Calculations on BaO3 (space group Aea2) with HSE06 hybrid DFT yield an electronic permittivity of 2.80, a refractive index of 1.67, a birefringence of 0.090, a reflectance below the gap of 0.064 and an electronic polarisability of 6.01 Å³ per formula unit. Calculations on K2LiAlH6 (space group R-3m) with r2SCAN meta-GGA yield an electronic permittivity of 3.14, an ionic permittivity of 4.58, a refractive index of 1.77, a birefringence of 0.014, a reflectance below the gap of 0.078 and an electronic polarisability of 12.1 Å³ per formula unit. Calculations on InTiNbO6 (space group P-31c) with r2SCAN meta-GGA (remark: has imaginary modes) yield an electronic permittivity of 5.32, a refractive index of 2.31, a birefringence of 0.329, a reflectance below the gap of 0.156, an electronic polarisability of 14.7 Å³ per formula unit and a highest polar longitudinal frequency of 748 cm-1. With HSE06 hybrid DFT, we obtain for NaCuZrS3 (space group Cmcm) an electronic permittivity of 6.87, a refractive index of 2.62, a birefringence of 0.674, a reflectance below the gap of 0.200 and an electronic polarisability of 18.6 Å³ per formula unit. Calculations on Ca2VO4 (space group P21/c) with HSE06 hybrid DFT yield an electronic permittivity of 3.62, a refractive index of 1.90, a birefringence of 0.103, a reflectance below the gap of 0.097 and an electronic polarisability of 10.3 Å³ per formula unit. With r2SCAN and r2SCAN+rVV10, we obtain for Th3P4-type As₄Th₃ an electronic permittivity of 19.9, an ionic permittivity of 13.4, a refractive index of 4.46, a birefringence of 0.000, a reflectance below the gap of 0.402 and an electronic polarisability of 36.0 Å³ per formula unit. Calculations on Hf₂N₂O (space group I4/mmm) with HSE06 hybrid DFT yield an electronic permittivity of 4.58, a refractive index of 2.14, a birefringence of 0.326, a reflectance below the gap of 0.132 and an electronic polarisability of 11.2 Å³ per formula unit. With r2SCAN and r2SCAN+rVV10, we obtain for AuBaSeTe₂Y (space group Cmcm) (remark: has imaginary modes) an electronic permittivity of 8.52, a refractive index of 2.92, a birefringence of 0.134, a reflectance below the gap of 0.240, an electronic polarisability of 30.3 Å³ per formula unit and a highest polar longitudinal frequency of 190 cm-1. Calculations on O₆Se₂Ti (space group P2₁/c) with r2SCAN meta-GGA yield an electronic permittivity of 4.40, an ionic permittivity of 22.4, a refractive index of 2.10, a birefringence of 0.236, a reflectance below the gap of 0.125 and an electronic polarisability of 16.1 Å³ per formula unit. With r2SCAN meta-GGA, we obtain for alpha-alane (aluminum trihydride) an electronic permittivity of 4.09, an ionic permittivity of 6.05, a refractive index of 2.02, a birefringence of 0.036, a reflectance below the gap of 0.114 and an electronic polarisability of 4.04 Å³ per formula unit. Measurements on Mg3N2 (Ia-3) find a refractive index of 2.3 (film, at 886 nm, spectroscopic ellipsometry). With HSE06 hybrid DFT, we obtain for Mg3N2 (space group Ia-3) an electronic permittivity of 4.69, a refractive index of 2.17, a birefringence of 0.000, a reflectance below the gap of 0.136 and an electronic polarisability of 8.07 Å³ per formula unit. When MgSe (phase not stated) is measured, the refractive index is 2.44 (at 589 nm). When MgSe (rock-salt, Fm-3m) is measured, the electronic permittivity is 5.95. Calculations on wurtzite magnesium selenide with r2SCAN and r2SCAN+rVV10 yield an electronic permittivity of 4.24, an ionic permittivity of 2.43, a refractive index of 2.06, a birefringence of 0.024, a reflectance below the gap of 0.120 and an electronic polarisability of 6.45 Å³ per formula unit. Calculations on VO(AsO4) (space group Pnma) with HSE06 hybrid DFT yield an electronic permittivity of 3.76, a refractive index of 1.94, a birefringence of 0.139, a reflectance below the gap of 0.102 and an electronic polarisability of 10.4 Å³ per formula unit. With HSE06 hybrid DFT, we obtain for BKO₈S₂ (space group P4/ncc) an electronic permittivity of 2.33, a refractive index of 1.53, a birefringence of 0.025, a reflectance below the gap of 0.043 and an electronic polarisability of 11.0 Å³ per formula unit. With HSE06 hybrid DFT, we obtain for Cr₄CuFeSe₈ (space group F4̄3m) an electronic permittivity of 12.7, a refractive index of 3.56, a birefringence of 0.000, a reflectance below the gap of 0.315 and an electronic polarisability of 54.1 Å³ per formula unit. Calculations on PtRb₂Te₂ (space group Immm) with HSE06 hybrid DFT yield an electronic permittivity of 5.96, a refractive index of 2.44, a birefringence of 1.006, a reflectance below the gap of 0.175 and an electronic polarisability of 25.5 Å³ per formula unit. With r2SCAN meta-GGA, we obtain for LaYO2(O2) (space group Cm) an electronic permittivity of 4.04, an ionic permittivity of 10.2, a refractive index of 2.01, a birefringence of 0.107, a reflectance below the gap of 0.112 and an electronic polarisability of 10.2 Å³ per formula unit. With HSE06 hybrid DFT, we obtain for Ca4RuN4 (space group P-1) an electronic permittivity of 7.89, a refractive index of 2.81, a birefringence of 0.277, a reflectance below the gap of 0.226 and an electronic polarisability of 22.7 Å³ per formula unit. Experiment gives ZnSO4 (Pnma) a refractive index of 1.7 (zinkosite, at 589 nm). Calculations on ZnSO4 (space group Pnma) with HSE06 hybrid DFT yield an electronic permittivity of 2.75, a refractive index of 1.66, a birefringence of 0.012, a reflectance below the gap of 0.061 and an electronic polarisability of 6.03 Å³ per formula unit. Calculations on GdNaO₄Ti (space group Pbcm) with r2SCAN and HSE06 (remark: has imaginary modes) yield an electronic permittivity of 3.87, a refractive index of 1.97, a birefringence of 0.085, a reflectance below the gap of 0.106, an electronic polarisability of 10.3 Å³ per formula unit and a highest polar longitudinal frequency of 922 cm-1. When Ga2S3 (β, monoclinic, Cc) is measured, the size of the birefringence is 0.0239 (single crystal). When Ga2S3 (γ, F-43m) is measured, the electronic permittivity is 5.8 (298 K, infrared reflectivity). With HSE06 hybrid DFT, we obtain for digallium trisulfide (Ga₂S₃) (space group Cm) an electronic permittivity of 4.74, a refractive index of 2.18, a birefringence of 0.123, a reflectance below the gap of 0.137 and an electronic polarisability of 15.5 Å³ per formula unit. Calculations on O₆SrTeZr (space group P3̄1c) with HSE06 hybrid DFT yield an electronic permittivity of 3.26, a refractive index of 1.81, a birefringence of 0.210, a reflectance below the gap of 0.083 and an electronic polarisability of 13.7 Å³ per formula unit. Calculations on O₂₄P₆V₃W (space group P1) with HSE06 hybrid DFT yield an electronic permittivity of 3.60, a refractive index of 1.90, a birefringence of 0.061, a reflectance below the gap of 0.096 and an electronic polarisability of 49.2 Å³ per formula unit. With HSE06 hybrid DFT, we obtain for Ba₂BrP₇ (space group P2₁/m) an electronic permittivity of 6.02, a refractive index of 2.45, a birefringence of 0.065, a reflectance below the gap of 0.177 and an electronic polarisability of 38.3 Å³ per formula unit.